Simulation summary

With DFT-r2SCAN, we obtain for calcium molybdenum oxide (Ca$_2$MoO$_4$) [Pbca] a volume of 13.1 Å³ per atom.

Calculations on Mg$_5$O$_2$(AsO$_4$)$_2$ [P-1] (spin polarisation off) with r²SCAN+U+rVV10 yield a volume of 11.3 Å³ per atom.

With HSE06+D3, we obtain for chalcopyrite CdSiAs2 [I-42d] a volume of 23.0 Å³ per atom.

With DFT-r2SCAN, we obtain for barium aluminum silicide (BaAl$_3$Si) [I4mm] a volume of 22.5 Å³ per atom.

Calculations on potassium sodium chloride (K$_2$NaCl$_3$) [P-3m1] with r²SCAN+rVV10 yield a volume of 27.1 Å³ per atom.

Calculations on intermetallic TiCoBi [F-43m] with DFT-r2SCAN yield a volume of 17.9 Å³ per atom.

With r²SCAN+rVV10, we obtain for Ba$_2$As$_2$Se$_5$ [P2$_1$] a volume of 29.1 Å³ per atom. In the lab, it shows a volume of 29.21 Å³/atom (293 K, diffraction).

Calculations on defect chalcopyrite ZnGa2Te4 [I-4] with HSE06+D3 yield a volume of 28.9 Å³ per atom.